Simulation summary

formula & symmetry & system & method & E_form [eV atom⁻¹] & observed \\
\hline
SSc3Se2 & Immm, No. 71 & - & r²SCAN & -1.91 & - \\
α-dicobalt silicide & - & spin polarisation off & r²SCAN & -0.28 & Co2Si (Pnma): formation enthalpy = -115 kJ/mol (298 K) \\
CaNi4Sn2 & I4/mcm & - & r²SCAN & -0.31 & - \\
N16TcTi7Zn8 & P1, No. 1 & - & r²SCAN & -0.90 & - \\
ScNi & Pm-3m & - & r²SCAN & -0.46 & formation enthalpy = -89.3 kJ/mol (give or take 0.024, by direct synthesis calorimetry) \\
Ag2SiTe3 & Imm2, No. 44 & - & r2SCAN+rVV10 & -0.04 & - \\
Cd2Li7 & P-3m1, No. 164 & - & r²SCAN & -0.15 & - \\
Au7Ba2Ga12 & P-3, No. 147 & - & r²SCAN & -0.38 & - \\
Li2S3Sn2 & C2/c, No. 15 & - & r2SCAN+rVV10 & -0.90 & - \\
Mo2O6V & Pmn2_1, No. 31 & - & r2SCAN+U & -2.18 & - \\
Pd3SbSn2 & Pnma, No. 62 & - & r2SCAN+rVV10 & -0.50 & - \\
AcAs & Fm-3m, No. 225 & - & r2SCAN+rVV10 & -1.78 & - \\
PdYZn & P-62m, No. 189 & - & r²SCAN & -0.76 & - \\
Te4TiZr & P2/m, No. 10 & - & r2SCAN+rVV10 & -0.93 & - \\
stannite copper cadmium germanium selenide & I-42m, No. 121 & - & r²SCAN & -0.42 & - \\
Ag8Al4Tb & I4/mmm, No. 139 & - & r²SCAN & -0.07 & - \\
O32Si7Sr16W & P1, No. 1 & - & r2SCAN0 & -3.23 & - \\
C5MoZr4 & R3m, No. 160 & spin polarisation off & r²SCAN & -0.79 & - \\
β-tellurium trioxide & - & - & HSE06 & -0.78 & formation enthalpy = -348 kJ/mol (298 K) \\
MgO2Rb2 & Ibam, No. 72 & - & r2SCAN+rVV10 & -1.89 & - \\
HfTi3C4 & Pm-3m & - & GGA-PBEsol & -0.88 & - \\
FeNiO12V4 & P2/m, No. 10 & - & r²SCAN & -2.26 & - \\
O3SrZn2 & Pmn2_1, No. 31 & - & r²SCAN & -2.02 & - \\
Ga3LaPd2 & P6/mmm, No. 191 & - & GGA-PBEsol & -0.79 & - \\